At the BEEF-vdW level, RuAu$_3$ in P-6m2 shows a net magnetic moment of 0.34 μB per atom.
At the DFT-r2SCAN level, TaMnPt2 in Fmmm shows a net magnetic moment of 0.79 μB per atom.
According to r²SCAN+rVV10, NiAu$_2$In in P4/mmm (on the lattice of PdAu2In) has a net magnetic moment of 0.07 μB per atom.
According to DFT-PBEsol, BaCrF$_6$ in R-3m has a net magnetic moment of 0.25 μB per atom.
According to DFT-HSE06, Heusler MnCo$_2$Si in Fm-3m (-0.5% biaxial strain in the (001) plane) has a net magnetic moment of 1.26 μB per atom. As measured, unstrained MnCo2Si (Heusler L2_1, Fm-3m) has a saturation moment per atom of 1.25 μB (low temperature magnetometry).
At the DFT-r2SCAN level, CrCo2In in Fm-3m shows a net magnetic moment of 0.88 μB per atom. When it is measured, the saturation moment per atom is 0.275 μB (Heusler).
According to DFT (LDA), Fe$_3$Cu in P6$_3$/mmc has a net magnetic moment of 1.63 μB per atom.
At the PBEsol+SOC level, Fe$_2$CoSn$_3$ in Cmmm (remark: doubtful: the result may owe much to the strain of another method's geometry) shows a net magnetic moment of 0.73 μB per atom.
According to optPBE-vdW, Hf$_2$Mn$_3$Ir in R-3m (-2% biaxial strain in the (11-20) plane) (remark: not the ground state) has a net magnetic moment of 0.72 μB per atom.
According to WC, FeCo$_2$Rh in I-4m2 (at 4 GPa) has a net magnetic moment of 1.60 μB per atom.
According to WC, WMn$_2$Pt in P4/mmm (+0.8% uniaxial strain along [110]) has a net magnetic moment of 0.51 μB per atom.
According to DFT-r2SCAN, TaVMn$_4$Ga$_2$ in I4/mmm (remark: doubtful) has a net magnetic moment of 1.02 μB per atom.
At the DFT-r2SCAN level, VZn$_3$ in Cmcm shows a net magnetic moment of 0.29 μB per atom.
According to DFT-r2SCAN, MoZr$_2$Se$_3$Te$_3$ in Cm (remark: not the ground state) has a net magnetic moment of 0.25 μB per atom.
At the DFT (LDA) level, Mn$_2$WCo$_3$Pt$_3$Ni$_3$ in P-1 shows a net magnetic moment of 0.85 μB per atom.
At the DFT-HSE06 level, Ti$_3$RhCo$_2$ in P4/mmm (remark: doubtful) shows a net magnetic moment of 0.42 μB per atom.
According to HISS, Ti$_2$MnFePt$_4$ in Cmmm has a net magnetic moment of 1.03 μB per atom.
According to DFT-HSE06, MoPt$_2$Co in P4/mmm has a net magnetic moment of 0.59 μB per atom.
At the DFT-HSE06 level, MnFeGa$_2$ in Fm-3m shows a net magnetic moment of 1.63 μB per atom.
According to DFT-PBEsol, PdMn$_7$ in Fm-3m has a net magnetic moment of 0.13 μB per atom.
According to AM05, CsNaMoCl6 in P312 has a net magnetic moment of 0.22 μB per atom.
At the DFT-r2SCAN level, Fe$_3$Ni$_4$Ga in P4/mmm shows a net magnetic moment of 1.40 μB per atom.
According to DFT (LDA), ilmenite NiTiO$_3$ (+1.5% uniaxial strain along [1-100]) (remark: not the ground state) has a net magnetic moment of 0.40 μB per atom. Experimentally, unstrained NiTiO3 (R-3) has a saturation moment per atom of 0.446 μB (in a saturating field, 1.5 K, pulsed-field magnetisation).
According to DFT (LDA), Mn$_4$Pd$_3$Fe in P4/mmm has a net magnetic moment of 2.34 μB per atom.
According to BEEF-vdW, Fe$_8$Ga$_2$AlZn in P-1 has a net magnetic moment of 1.52 μB per atom.
According to PBEsol+U, LiCo$_2$GaSe$_4$ in I-42m has a net magnetic moment of 0.00 μB per atom.
According to rVV10, CeHI$_2$ in P6$_3$/mmc has a net magnetic moment of 0.25 μB per atom.
At the LDA+SOC level, Fe$_3$Ge in Pm-3m (-1.6% biaxial strain in the (001) plane) shows a net magnetic moment of 1.55 μB per atom. When unstrained Fe3Ge (cubic, Pm-3m) is measured, the saturation moment per atom is 1.65 μB.
According to DFT (LDA), CrSb$_2$ in I4/mcm has a net magnetic moment of 0.70 μB per atom. In the lab, it shows a saturation moment per atom of 0.4 μB (saturation moment).
According to DFT (LDA), AuNiO$_2$ in R-3m has a net magnetic moment of 0.15 μB per atom.
According to r²SCAN+rVV10, NiPt$_5$Fe$_2$ in I4/mmm (-2.4% biaxial strain in the (001) plane) has a net magnetic moment of 1.20 μB per atom.
At the PBEsol+SOC level, MoCo$_3$ in I4/mmm shows a net magnetic moment of 0.41 μB per atom.